We ran DFT (r2SCAN) on trigonal Au$_2$ScYGe$_2$ (P3m1) ((0001) biaxial strain, ε$_∥$ = +1.6%, ε$_⊥$ = 0) (remark: without LO-TO splitting) and found that its highest phonon wavenumber at q = 0 (without LO–TO splitting) is 225 1/cm.
When wurtzite cadmium oxide is calculated with DFT (r2SCAN) (remark: without LO-TO splitting), the highest phonon wavenumber at q = 0 (without LO–TO splitting) is 440 1/cm. Experimentally, CdO (rocksalt, Fm-3m) has a highest zone-centre phonon of 262 cm⁻¹ (infrared measurements).